First-principles data

formula	symmetry	case	functional	remark	result	measured
monoclinic In₄Al₄P₃As₅	Cm, no. 8	neutral V_In center (site 4 of 4), relative to the pure elements, supercell of 32 atoms	MS0	doubtful: it includes the strain energy of another functional's geometry	defect formation enthalpy ΔH_f 3.71 eV	-
tetragonal Sr₂CuGaO₃S	P4/nmm, no. 129	-	HSE12	-	calculated E_g 2.47 eV	band gap = 2.43 eV (powder, diffuse reflectance)
tetragonal HfZrTi₃N₅	I4mm, no. 107	C_N center (next to 1 Hf, 4 Ti and 1 Zr), doped with 4% carbon	r2SCAN+SOC	-	density of states within about 0.4 eV of the Fermi energy 0.396 states/eV per atom	-
orthorhombic Cd₂SnO₄	Pbam, no. 55	Tl_Cd center, 1 out of 8	DFT (r2SCAN)	-	cell parameter a 5.615 Å; length of lattice vector b 10.02 Å; lattice parameter c 3.212 Å; mean dopant–neighbour distance over the 6 closest atoms 2.403 Å; ΔV/V (per-atom volumes) 1.794 %	-
V2Mo2Si7Ge	Cm	-	DFT-PBEsol	-	density of states within about 0.4 eV of the Fermi energy 0.322 states/eV per atom; polycrystalline shear modulus in the Voigt-Reuss-Hill approximation 155.3 GPa; Young's modulus (Voigt–Reuss–Hill average) 369.0 GPa; largest normal-mode wavenumber at the simulation cell's Brillouin-zone center 417.6 cm-1; excess enthalpy over a mechanical mixture of Cmme VMoGe₄ and Cmme VMoSi₄ 8.215 meV per atom; ν_H 0.188	-
monoclinic In₃GaTe₃Se	Pm, no. 6	-	rev-vdW-DF2	-	formation energy from the elements -0.32 eV per atom	-
hexagonal YTlSeTe(11-20) slab	P-6m2, no. 187	t_film = 10.5 Å	hybrid DFT (HSE06)	-	calculated E_g 2.03 eV	-
ilmenite CdSnO₃	-	In_Cd center, 1 out of 8	hybrid DFT (HSE06)	-	calculated largest eigenvalue gap in the neighborhood of the Fermi level 2.433 eV; calculated gap between the highest occupied and lowest unoccupied levels 0.000 eV	undoped CdSnO3 (ilmenite, R-3): band gap = 3.07 eV
CdHg5STe5	Cm	Zn substituting for Hg (site 5 of 5), 1 in 15	DFT (LDA)	-	calculated gap between the highest occupied and lowest unoccupied levels 0.000 eV	-
orthorhombic NbTi₃O₈	Pmm2, no. 25	-	DFT-PBEsol	-	density of states within about 0.4 eV of the Fermi energy 0.482 states/eV per atom	-
cubic BAs	F-43m, no. 216	Fe_B center, 1 out of 27	BEEF-vdW	-	net spin magnetic moment per cell 1 μ_B; largest local magnetic moment (spin contribution) 1.049 μ_B	-
monoclinic ZrTaC₂	C2/m, no. 12	-	DFT-PBEsol	-	formation energy from the elements -0.84 eV per atom	-
Hf₂PtSe₃Te₃	-	S_Se center (site 2 of 3) in a sheet, 1 out of 9	DFT (LDA)	-	ionization potential (IP) 5.14 eV	-
tetragonal Mg₂AuSn(110) slab	P4/mmm, no. 123	t_film = 11.5 Å	HSE03+SOC	doubtful	density of states within about 0.2 eV of the Fermi energy 0.365 states/eV per atom	-
MgCuZn2Se4	I-42m	(100) surface, 14.0 Å film	DFT (LDA)	-	density of states within about 0.2 eV of the Fermi energy 0.348 states/eV per atom	-
trigonal Nb₂WMoSe₈	P3m1, no. 156	Bi_Nb center (site 1 of 2), 1 out of 8	GFN1-xTB (tight binding)	doubtful: it relaxed to a cell whose proportions differ from the given one's by over 8%	density of states within about 0.4 eV of the Fermi energy 0.503 states/eV per atom	-
monoclinic BiGaO₃	P2₁/c, no. 14	neutral V_Ga center, relative to the pure elements, supercell of 40 atoms	AM05	doubtful: it includes the strain energy of another functional's geometry	defect formation enthalpy ΔH_f 6.92 eV	-
cubic ReSeTe(001) slab	F-43m, no. 216	t_film = 10.2 Å	DFT (r2SCAN)	-	work function 4.64 eV	-
monoclinic Sn₃Se₄S₂	Cm, no. 8	-	r2SCAN+rVV10	-	calculated E_g 0.95 eV	-
Au₂Ag₈Zn	-	(001)-oriented slab, slab thickness of about 12 Å, indexed in the ordered cell, Ag atoms nearest the surface replaced with Cd	DFT (r2SCAN)	-	work function 4.10 eV	-
tetragonal CoTi₂Ge₂(100) slab	P4/mbm, no. 127	t_film = 6.1 Å	hybrid DFT (HSE06)	-	calculated E_g 0.00 eV	-
tetragonal Tl₂ZnF₄(100) slab	I4/mmm, no. 139	t_film = 8.2 Å	DFT-PBEsol	-	E_vac − E_CBM 2.45 eV	-
Fe4Pt4Ni	I4/mmm	-	hybrid DFT (HSE06)	-	calculated E_g 0.00 eV	-
trigonal Cd₄Hg₂Se₃Te₃	P3m1, no. 156	Ag_Hg center (next to 1 Se and 3 Te), 1 out of 6	optB88-vdW	doubtful: it includes the strain energy of another functional's geometry	energy of substitution 0.80 eV	-
cubic Ba₂YPdO₆	Fm-3m, no. 225	neutral Baᵢ center, simulation box of 40 atoms	vdW-DF2	-	density of states within about 0.4 eV of the Fermi energy 0.617 states/eV per atom	-
cubic LaCrF₆(001) slab	Fm-3m, no. 225	t_film = 12.6 Å	HSE12s	-	ionization potential (IP) 9.13 eV	-
orthorhombic HfCuGaAl	Pmmm, no. 47	neutral Cu_Al center, simulation box of 32 atoms	DFT (r2SCAN)	-	average nearest-neighbor outward relaxation at the defect site -0.041 Å; largest atomic shift in the host crystal 0.130 Å	-
RhZnSn	F-43m	(110) surface, 8.6 Å film	HISS	doubtful: it includes the strain energy of another functional's geometry	surface energy 1.13 J m-2	-
tetragonal CaLa₅S₈	I-4, no. 82	Sr_La center (site 1 of 2), 1 out of 10	hybrid DFT (HSE06)	-	density of states within about 0.4 eV of the Fermi energy 0.312 states/eV per atom	-
SrCo2Ga5	Immm	neutral Ga vacancy (8-fold site), 32-atom cell	DFT-PBEsol	-	average nearest-neighbor outward relaxation at the defect site -0.042 Å; largest atomic shift in the host crystal 0.151 Å	-
orthorhombic Ca₃Ag₂Zn	Cmmm, no. 65	-	DFT-PBEsol	-	wavenumber of the lowest-lying optical phonon at the Brillouin zone centre (negative if imaginary) 36.17 cm-1	-
Sc2Se3	P-3m1	sheet, 3 layers	HSE06+D3	-	cleavage energy 0.22 J m-2	-